DFT results

At the DFT-LDA level, Cd3S2Se (I4/mmm, tetragonal) shows a volume of 20.3 Å³/atom.
According to DFT (PBE), Cd4S2SeTe (P3m1, trigonal) (P3m1 site ordering, fraction of unlike pairs = 10%) (remark: doubtful: it includes the strain energy of another functional's geometry) has a formation energy of -0.56 eV/atom.
According to DFT (PBEsol), Hf2Ti2C3N (R-3m) (+1% biaxial strain in the (0001) plane) has a density of states within about 0.2 eV of the Fermi level of 0.149 states/eV per atom, an energy relative to the unstrained cell of 3.826 meV/atom and a mean in-plane stress, positive in tension of 5.660 GPa.
According to DFT (PBE), AuLi2P (Cmcm, orthorhombic) has a volume of 17.0 Å³/atom.
At the DFT (PBE) level, In3MnY7Pr (P63mc, hexagonal) shows a volume of 28.2 Å³/atom.
At the AM05 level, MoWN2 (Pmm2, orthorhombic) (under +6.75% shear between [010] and [100]) shows a density of states within about 0.2 eV of the Fermi level of 0.528 states/eV per atom, a mean Fermi velocity of 5.229 10⁵ m/s, an energy relative to the unstrained cell of 19.28 meV/atom and a shear stress of 8.783 GPa.
At the PW91 level, Y3BePS4 (P-43m, cubic) (-3% biaxial strain parallel to (001)) shows an energy relative to the unstrained cell of 13.34 meV/atom and a mean in-plane stress, positive in tension of -3.199 GPa.
At the rVV10 level, fcc copper shows a volume of 12.2 Å³/atom. Measurements on it find a volume of 11.50 Å³/atom (diffraction).
According to DFT-LDA, a two-dimensional (2D) nanosheet of AlBCO has a lowest optical phonon at the zone centre (negative if imaginary) of 131.7 cm⁻¹.
At the rev-vdW-DF2 level, MoPtSe2Te2 (P3m1, trigonal) shows a density of states within about 0.2 eV of the Fermi level of 0.499 states/eV per atom.
At the DFT-LDA level, GeScSb3S7 (P3m1, trigonal) (uniaxial ε_[0001] = -3%, ε_⊥ = 0) shows an energy relative to the unstrained cell of 3.719 meV/atom and a uniaxial stress, positive in tension of -2.006 GPa.
At the rev-vdW-DF2 level, PbSiSb2 (R3m) (at 4 GPa) shows a volume of 28.0 Å³/atom.
According to DFT-LDA, WZrSSe3 (P3m1) (remark: doubtful) has a density of states within about 0.2 eV of the Fermi level of 0.205 states/eV per atom.
According to DFT (PBE), MoZrGeSi3 (Amm2, orthorhombic) (in the WMoGeSi3 lattice) has a computed band gap of 0.00 eV.
At the DFT (PBEsol) level, ZrAl2BaO6 (Imm2, orthorhombic) (remark: doubtful: it includes the strain energy of another functional's geometry) shows a formation energy of -3.02 eV/atom.
According to DFT-LDA, magnesium iodide (MgI2) (R-3m, rhombohedral) (+3% biaxial strain parallel to (0001)) (remark: without LO-TO splitting) has a highest zone-center phonon frequency of 250 cm-1.